Computed values

Within GGA-PBEsol, Nd2Cu2Cd in Immm is found to have a volume of 21.5 A^3/atom.
Experiment gives C2HgN2 (I-42d) at ambient pressure a volume of 20.90 Å³/atom (diffraction). C2HgN2 in I-42d (at 4 GPa) was studied in r2SCAN+D3(BJ), where its volume equals 16.6 A^3/atom.
Within GGA-PBEsol, Ti2WCo3AlGe2 in Pm is found to have a volume of 13.3 A^3/atom.
neptunium monophosphide in P-6m2 was studied in AM05, where its volume equals 20.8 A^3/atom.
Within HSE12s, ordered Ge0.5Si3.5C in Imm2 (external pressure of 1.5 GPa) is found to have a volume of 15.4 A^3/atom.
Cd2AuZn3 in R-3m (-1% (0001) biaxial strain) was studied in SevenNet-l3i5 (machine-learned potential), where its volume equals 17.7 A^3/atom.
In the lab, unstrained CaAg2 (Imma) shows a volume of 23.05 Å³/atom (diffraction). CaAg2 in Imma (+1% (001) biaxial strain) was studied in GGA-PBEsol, where its volume equals 22.5 A^3/atom.
Cu3In2Bi in Amm2 (external pressure of 10 GPa) was studied in GGA-PBEsol, where its volume equals 16.9 A^3/atom.
In experiments on Li2CN2 (I4/mmm), the volume is 11.78 Å³/atom (diffraction). lithium cyanamide in I4/mmm was studied in AM05, where its volume equals 11.9 A^3/atom.
ZrTa2Fe3 in P4/mmm (ferromagnetic (110) planes stacked antiferromagnetically) was studied in GGA-PBEsol, where its volume equals 14.4 A^3/atom.
In experiments on RbMnSb (P4/nmm), the volume is 31.60 Å³/atom (diffraction). RbMnSb in P4/nmm was studied in LDA, where its volume equals 27.6 A^3/atom.
Cs3RbSe2 in P-4m2 was studied in HSE, where its volume equals 48.8 A^3/atom.
CoPt2Ni in P4/mmm was studied in PET-OMat-S (machine-learned potential), where its volume equals 13.4 A^3/atom.
Measurements on VRh (P4/mmm) find a volume of 13.58 Å³/atom (diffraction). VRh in Pmma was studied in PET-OMAD-S (machine-learned potential), where its volume equals 13.2 A^3/atom.
ScNiGa in P-62m (+1.5% axial strain in the [1-100] direction) was studied in r²SCAN, where its volume equals 15.5 A^3/atom.
When unstrained VPt3 (I4/mmm) is measured, the volume is 14.36 Å³/atom (diffraction). Within GGA-PBEsol, D022 VPt3 in I4/mmm (-1% uniaxial strain along [001]) is found to have a volume of 14.4 A^3/atom.
Within GGA-PBEsol, Ba3In2As2P2 in Cm (-1.5% (001) biaxial strain) is found to have a volume of 28.8 A^3/atom.
Fr3RbCu4 in Pmmm was studied in HSE, where its volume equals 43.6 A^3/atom.
Be2Ge in Fm-3m was studied in MACE-MPA-0 (machine-learned potential), where its volume equals 12.7 A^3/atom.
Mo4S6TeSe in Pm was studied in rev-vdW-DF2, where its volume equals 19.0 A^3/atom.
Within MACE-MPA-0 (machine-learned potential), ordered Hf0.5Zr0.5C in P-3m1 is found to have a volume of 12.9 A^3/atom.
GdNi4In in F-43m was studied in PBEsol+U, where its volume equals 14.1 A^3/atom.
Within r²SCAN, CoWAs2 in P63/mmc is found to have a volume of 14.8 A^3/atom.
Zr3AlN in Cmcm (+3% axial strain in the [001] direction) was studied in r2SCAN+D3(BJ), where its volume equals 17.5 A^3/atom.
Within GGA-PBEsol, InGa2AuP4 in P-42m is found to have a volume of 21.4 A^3/atom.
Experiment gives C18H12N4 (P-1) a volume of 11.19 Å³/atom (295 K, diffraction). C18H12N4 in P-1 was studied in HSE06+D3, where its volume equals 10.8 A^3/atom.
Experimentally, Al2Cu (I4/mcm) has a volume of 14.96 Å³/atom (diffraction). Within EAM (force field), Al2Cu in I41/amd (remark: doubtful: it relaxed to a cell whose proportions differ from the given one's by over 8%) is found to have a volume of 16.1 A^3/atom.
Within GGA-PBEsol, Sr3Zn4Si2 in C2/m is found to have a volume of 23.4 A^3/atom.
Pb3Si3N8 in P-6 was studied in r²SCAN, where its volume equals 13.8 A^3/atom.
Within PET-OMat-S (machine-learned potential), MgZn6S6Se in R3m (external pressure of 1 GPa) is found to have a volume of 20.8 A^3/atom.
Within GGA-PBEsol, Pt7Ni2 in P-31m (spin-restricted) is found to have a volume of 14.1 A^3/atom.
anti-CdI2-type dititanium oxide in P-3m1 (+0.5% axial strain in the [0001] direction) was studied in r²SCAN, where its volume equals 12.2 A^3/atom.